First-principles data

α-Li3N, under biaxial strain of -1% in the (0001) plane / GW (G0W0@PBE) / theoretical energy gap: 1.79 eV [observed: unstrained Li3N (hexagonal alpha-Li3N, P6/mmm): band gap 2.18 eV (single crystal, optical measurement)]
KHCO3 (P-1) / SCAN / theoretical energy gap: 5.74 eV
ordered MnClBr0.5I0.5 (R3m), +1% uniaxial strain parallel to [0001] / evGW0@r2SCAN / theoretical energy gap: 4.09 eV
TaPb2ScO6 (P4/mbm), -3% uniaxial deformation along [100], cell otherwise fixed / HSE06 / theoretical energy gap: 2.82 eV